First-principles data

- BaAg2TiSe4 (space group I222), (010) surface, 3.7 Å film: PBEsol IP 5.59 eV
- 2H-SiC, (10-10) surface plane, H-passivated thin film, t = 5.4 Å: PBE+rVV10L IP 5.08 eV
- MgCdZn2Te4 (space group #8), (010) surface plane, 6.6 Å thin film: LDA IP 5.52 eV
- Te8Se (space group #5), (100) surface plane, 11.1 Å thin film: LDA IP 5.04 eV
- TiSnS4 (space group #74), (110) surface plane, 12.5 Å thin film: HSE06 IP 6.58 eV
- SnGe (space group #166), (0001) surface plane, H-passivated thin film, t = 7.2 Å: PBE IP 4.65 eV
- SrCaTi2O6, (100)-oriented slab, around 8 Å in thickness: r2SCAN+D3(BJ)-ATM IP 6.35 eV
- HfTiO4 (space group #119), (100) surface plane, 3.9 Å thin film: LDA IP 7.49 eV
- 1T-HfSe2 (space group P-3m1), sheet, 2 layers: r2SCAN+rVV10 IP 5.82 eV
- wurtzite CdSe (space group #186), (10-10) surface plane, 15.2 Å thin film: HSE06 IP 6.25 eV [lab value: CdSe (P63mc): ionisation energy = 6.65 eV]
- GaAl2As2P (space group #156), (11-20) surface plane, 7.9 Å thin film: PBEsol IP 5.36 eV
- chalcopyrite CuAlS2, (110) surface plane, 5.7 Å thin film: PBE IP 5.70 eV
- wurtzite CdS (space group P63mc), (11-20) surface, 8.2 Å film: r2SCAN IP 6.38 eV [lab value: CdS (P63mc): ionisation energy = 7.26 eV (photoemission)]
- wurtzite GaP (space group #186), (11-20) surface plane, 7.7 Å thin film: RPBE+D3 IP 5.42 eV [lab value: GaP (F-43m): ionisation energy = 5.86 eV]
- Ga2GeTe (space group #160), (11-20) surface plane, 8.3 Å thin film: LDA IP 4.85 eV
- BiSbTe3 (space group R3m), sheet, 3 layers: revPBE+D3(BJ) (remark: doubtful) IP 4.70 eV
- CdHgZnSe3 (space group #156), (11-20) surface plane, 8.6 Å thin film: PBE IP 5.61 eV
- FePdSi2 (space group #4), (001) surface plane, 4.7 Å thin film: optB86b-vdW (remark: doubtful) IP 4.97 eV
- GeSb2SeTe3 (space group #160), 2D slab, 1 ML: vdW-DF-cx (remark: doubtful) IP 5.92 eV
- PbSnS2 (space group P21/m), sheet, 1 layer: rev-vdW-DF2 (remark: doubtful) IP 4.87 eV
- antifluorite Li2O, (111) surface plane, 15.9 Å thin film: HSE06@PBE IP 5.21 eV
- tetragonal SiS2, (110) surface plane, 8.0 Å thin film: PBEsol IP 6.76 eV
- orthorhombic MgSiN2 (space group #33), (100) surface plane, 5.3 Å thin film: PBEsol IP 4.89 eV
- Ca2SbCl (space group P3m1), (11-20) surface, 4.6 Å film: PBEsol IP 4.22 eV